First-principles data

1. tetragonal Cu<sub>2</sub>Pd<sub>3</sub>W [P4/mmm], (110) surface, 7.8 Å thick film: r²SCAN computed band gap E<sub>g</sub> 0.0 eV
2. monoclinic O<sub>3</sub>SrZr [C2/c], (010) surface, 10.0 Å thick film: HSE12 computed band gap E<sub>g</sub> 4.6 eV
3. rhombohedral AlNV<sub>2</sub> [R-3m], (11-20) surface, 5.7 Å thick film: HSE06 computed band gap E<sub>g</sub> 0.0 eV
4. orthorhombic Al<sub>2</sub>LuNi [Cmcm], (001) surface, 13.5 Å thick film: LDA computed band gap E<sub>g</sub> 0.0 eV
5. MgSc2Co [P4/mmm], (110) surface, 4.4 Å film: HISS computed band gap E<sub>g</sub> 0.0 eV
6. tetragonal AsF<sub>5</sub>K<sub>2</sub>O [I4mm]: PBEsol computed band gap E<sub>g</sub> 3.3 eV
7. monoclinic As<sub>2</sub>O<sub>3</sub> [C2], sheet, 4-layer slab: LDA computed band gap E<sub>g</sub> 3.4 eV [measured: bulk As2O3 (monoclinic, P21/c): band gap = 4.0 eV]
8. rhombohedral CuO<sub>2</sub>Sc, (11-20) surface, 6.4 Å thick film: r²SCAN computed band gap E<sub>g</sub> 2.5 eV [measured: bulk CuO2Sc (3-layer polytype, R-3m): optical gap = 3.88 eV (powder, UV-vis absorption spectra)]
9. SrNiSiN [P4/nmm]: HSE06 computed band gap E<sub>g</sub> 0.0 eV
10. tetragonal Co<sub>2</sub>PdSc<sub>3</sub> [P4/mmm], (110) surface, 4.4 Å thick film: r²SCAN+rVV10 computed band gap E<sub>g</sub> 0.0 eV
11. tetragonal Cu<sub>2</sub>Pd<sub>3</sub> [P4/mmm], (110) surface, 7.7 Å thick film: HSEsol computed band gap E<sub>g</sub> 0.0 eV
12. orthorhombic CoSn<sub>4</sub> [Ccce], (110) surface, 8.2 Å thick film: LDA computed band gap E<sub>g</sub> 0.0 eV
13. MoRh4Pt4 [I4/mmm], (110) surface, 11.5 Å film: HSE06 computed band gap E<sub>g</sub> 0.0 eV
14. Mn3SnC [Cmcm, No. 63]: PBEsol+DMFT computed band gap E<sub>g</sub> 0.0 eV [measured: Mn3SnC (Pm-3m): band gap = 0 eV (a metal, no gap)]
15. hexagonal AlCuTi [P-6m2], (11-20) surface, 4.2 Å thick film: HSE06 computed band gap E<sub>g</sub> 0.0 eV
16. tetragonal Ge<sub>2</sub>NiYZn [I-4m2], (100) surface, 4.0 Å thick film: HSE06 computed band gap E<sub>g</sub> 0.0 eV